| compound | symmetry | system | theory | remark | computed VBM–CBM gap [eV] | experiment |
|---|---|---|---|---|---|---|
| HgO | P3221 | - | N12-SX | - | 2.73 | HgO (Pnma): band gap 1.9 eV (powder) |
| CaZn2SO6 | R-3 | - | HSE06 | - | 4.68 | - |
| GeNi2Ru2Si3Sr2 | C2 | +0.75% biaxial strain in the (001) plane | HSE12s+SOC | - | 0.00 | - |
| Se8SnTa2W | P3m1 | - | LDA | - | 0.00 | - |
| As3Ga8P4Sb | P3m1 | on the lattice of In8P4As3Sb | AM05 | - | 0.00 | - |
| Ag5Sr | F-43m | at 2 GPa | HISS | - | 0.00 | - |
| NaSrP | P-62m | - | LDA | - | 1.25 | - |
| Fe4HfPd | F-43m | +2.25% shear strain between [110] and [001] | TM | - | 0.00 | - |
| Cd2GeSe4 | I-42m | - | HSE06 | - | 2.30 | - |
| Au2SnY | I4/mmm | - | AM05 | - | 0.00 | - |
| PTaO4 | Cm | - | HSE06 | - | 2.86 | - |
| AuRbS | Cmcm | on the lattice of CsAuS | revTPSS | - | 2.07 | - |
| Cu4PtZn2 | I4/mmm | - | HSE06 | - | 0.00 | - |
| HfMg2O4 | Imma | - | HSE06 | - | 5.99 | - |
| HfMg5 | Cmmm | - | PBEsol | - | 0.00 | - |
| moissanite-6H (CSi) | - | +2% biaxial strain in the (11-20) plane | HSE06 | - | 2.70 | unstrained CSi (6H, P63mc): band gap 2.9 eV (298 K) |
| CdPtSn2O6 | Cmmm | - | PBEsol | - | 0.00 | - |
| O6Os2Sr | P-31m | - | LDA | doubtful: so small a gap may close between the k-points | 0.04 | - |
| Al8CaCdO14 | C2 | +1.5% uniaxial strain along [010], other dimensions held | PBEsol | - | 3.35 | - |
| h-BN | P63/mmc | +3% shear strain between [0001] and [1-100] | HSE06 | - | 5.51 | unstrained BN (hexagonal, P63/mmc): band gap 5.95 eV (single crystal, direct) |
| BiSbSeTe2 | P2/m | +1.5% uniaxial strain along [010], other dimensions held | HSE06+D3(BJ) | - | 0.19 | - |
| Al2Se5 | I4/m | -0.5% biaxial strain in the (001) plane | r2SCAN | - | 1.92 | - |
| AuBa2Cu | P4/mmm | - | HSE06 | - | 0.00 | - |
| Ba2SnO4 | Pbam | on the lattice of Ba2PtO4 | HSE06 | - | 3.82 | - |
| gamma-NOTa | - | -2.4% biaxial strain in the (001) plane | r²SCAN+D3(BJ) | - | 2.60 | unstrained NOTa (C2/m): optical gap 2.15 eV (roughly, at an unstated temperature) |
| CuLaO2 | P63/mmc | - | WC | - | 2.60 | - |
| AlHfIrRu | F-43m | -1% uniaxial strain along [111] | HSE06 | - | 0.53 | - |
| MgSb2Sr2 | Cmc21 | -2.4% uniaxial strain along [001], other dimensions held | DD-r²SCANH | - | 1.61 | - |
| Mg3STe2 | Cc | +1.5% biaxial strain in the (001) plane | HSE06 | - | 2.99 | - |
| I6Li2Ti | R-3 | - | HSE06+D3 | - | 1.83 | - |
| C2WZr | P-6 | on the lattice of WTiC2 | PBEsol | - | 0.00 | - |
| LaNi3Cu2 | P6/mmm | +2.4% biaxial strain in the (0001) plane | HSE06 | - | 0.00 | unstrained LaNi3Cu2 (Haucke compound, P6/mmm): band gap 0 eV (a metal, no gap) |